Simulation summary

When the (11-20) surface of Al2CTe in R3m (film 9.0 angstroms in thickness) is calculated with GGA-PBE, the ionization potential is 4.44 eV.

When the (110) surface of zinc-blende CuCl in F-43m (7.5 Å film) is calculated with GGA-PBEsol, the ionization potential is 5.29 eV.

We ran GGA-PBEsol on the (110) surface of LiAgCl2 in P4/mmm (film 10.7 angstroms in thickness) and found that its ionization potential is 5.08 eV.

When the (110) surface of GaP (film 3.9 angstroms in thickness) is calculated with PBEsol+SOC, the ionization potential is 5.66 eV. When it is measured, the ionisation energy is 6.01 eV ((110) face).

When a sheet of Sb2OS2 in P4/nmm (2 layers) is calculated with PBE+D3(BJ), the ionization potential is 4.44 eV.

We ran GGA-PBEsol on the (110) surface of TiCoBi in F-43m (film 8.4 angstroms in thickness) and found that its ionization potential is 4.26 eV.

When the (11-20) surface of LaYO3 in P3m1 (film 7.6 angstroms in thickness) is calculated with BLYP, the ionization potential is 4.03 eV.

We ran HSE on the (001) surface of orthorhombic CaCl2 in Pnnm (film 6.2 angstroms in thickness) and found that its ionization potential is 7.42 eV.

When an isolated sheet of Al2TeSe in R3m (1 layer thick) is calculated with vdW-DF-cx (remark: doubtful), the ionization potential is 5.31 eV.

When the (110) surface of Li2ClF in P4/mmm (7.1 Å film) is calculated with AM05, the ionization potential is 7.14 eV.

When the (010) surface of In2Ga2P3Bi in Cm (6.1 Å film) is calculated with DFT-LDA, the ionization potential is 5.01 eV.

When the (010) surface of Cd2ZnSSe2 in Cm (4.2 Å film) is calculated with HSE06@PBE, the ionization potential is 6.51 eV.

We ran HSE on the (110) surface of LiH in Fm-3m (film 9.9 angstroms in thickness) and found that its ionization potential is 4.92 eV.

We ran GGA-PBE on the (110) surface of rock-salt BaS in Fm-3m (film 6.7 angstroms in thickness) and found that its ionization potential is 3.29 eV. In experiments on BaS (cubic, Fm-3m), the ionisation energy is 4.9 eV (298 K, photoelectric threshold).

When neutral antisite S on the Sn sublattice (SSn) in a sheet of SnS2 (36-site supercell) is calculated with GGA-PBE, the ionization potential is 6.76 eV.

When the (100) surface of Si3C2Ge in Imm2 (film 8.0 angstroms in thickness) is calculated with GGA-PBEsol, the ionization potential is 5.20 eV.